Computed values

At the G0W0 with spin-orbit coupling level, monoclinic SbAs3Se6 in P21/m shows a calculated band-gap energy of 0.93 eV.
At the DFT-HSE06 level, tetragonal Y2SiTe in I41/amd shows a calculated band-gap energy of 0.00 eV.
At the DFT-HSE06 level, rhombohedral CdInPSe in R3m shows a calculated band-gap energy of 1.36 eV.
According to DFT-r2SCAN, orthorhombic Y2ThCo in Pnma has a calculated band-gap energy of 0.00 eV.
At the r2SCAN+rVV10 level, monoclinic K6Si2O7 in P21/c shows a calculated band-gap energy of 4.26 eV.
At the DD-r2SCANH with spin-orbit coupling level, orthorhombic Cu2MgSiSe4 in Pmn21 shows a calculated band-gap energy of 2.28 eV.
According to G0W0 with spin-orbit coupling, orthorhombic CsAgTe in Pmma has a calculated band-gap energy of 2.80 eV.
According to G0W0 with spin-orbit coupling, NaSb in P21/c has a calculated band-gap energy of 1.11 eV. Measurements on it find a band gap of 0.82 eV.
According to DFT-HSE06, orthorhombic CuPtAsSe2 in Cmc21 has a calculated band-gap energy of 0.00 eV.
According to DFT-HSE06, Bi4Sb2Te3 in P-3m1 has a calculated band-gap energy of 0.49 eV.
At the DFT-HSE06 level, monoclinic Na2Sn3I8 in C2/m shows a calculated band-gap energy of 2.78 eV.
According to DFT-r2SCAN, filled Re3B-type V3PN has a calculated band-gap energy of 0.00 eV. As measured, it has a band gap of 0 eV (filled Re3B type, a metal, no gap).
At the G0W0 with spin-orbit coupling level, melilite-type Ca2ZnSi2O7 shows a calculated band-gap energy of 7.25 eV.
According to HSEsol, monoclinic Ag8BiRh7S16 in Cm has a calculated band-gap energy of 0.57 eV.
According to DFT-r2SCAN, Pd6SnBi2 in I4mm has a calculated band-gap energy of 0.00 eV.
At the DD-r2SCANH with spin-orbit coupling level, luzonite-type In0.25Ga0.75N shows a calculated band-gap energy of 2.44 eV. In the lab, In0.25Ga0.75N (alloy, P63mc) shows a band gap of 2.55 eV (film, 105 nm, 295 K, optical transmission).
At the DFT-HSE06 level, cubic Ba2LuNbO6 in Fm-3m shows a calculated band-gap energy of 4.53 eV.
At the DFT-HSE06 level, tetragonal Ag6SiO4(SeO4) in I41/amd shows a calculated band-gap energy of 0.81 eV.
At the DFT-HSE06 level, orthorhombic Sr2SiO4 shows a calculated band-gap energy of 6.24 eV.
At the HSE06+D3 level, tetragonal CaSb2F12 in P-4m2 shows a calculated band-gap energy of 7.53 eV.
According to DFT-HSE06, Ti2GeO6 in P42/mnm has a calculated band-gap energy of 2.98 eV.
At the DFT-HSE06 level, Cu2ZnGeTe2S2 in C2 shows a calculated band-gap energy of 1.06 eV.
According to r2SCAN+rVV10, orthorhombic NaInCl4 in Pbcn has a calculated band-gap energy of 3.94 eV.
According to DFT-r2SCAN, orthorhombic ScPd3Au2 in Cmmm has a calculated band-gap energy of 0.00 eV.
According to DFT-HSE06, tetragonal MgCd2ZnSe4 in I-42m has a calculated band-gap energy of 2.19 eV.
At the DD-RSH-CAM with spin-orbit coupling level, Cd2SiO4 in Fddd shows a calculated band-gap energy of 4.66 eV.
At the DFT-HSE06 level, monoclinic Ge4(CO3)Br6·H2O in P21/m shows a calculated band-gap energy of 3.55 eV.
At the HSEsol level, tetragonal Al32Ge16Te15S in P-4 shows a calculated band-gap energy of 1.51 eV.
According to DFT-HSE06, orthorhombic Ca2PtO4 in Cmmm has a calculated band-gap energy of 3.11 eV.
At the DFT-HSE06 level, tetragonal RuNb7Si8O32 in I-42m shows a calculated band-gap energy of 0.00 eV.
According to DFT-r2SCAN, YPt2Al in P63/mmc has a calculated band-gap energy of 0.00 eV.
According to DFT-HSE06, rhombohedral Sr2Ir3O8 in R-3m has a calculated band-gap energy of 1.24 eV.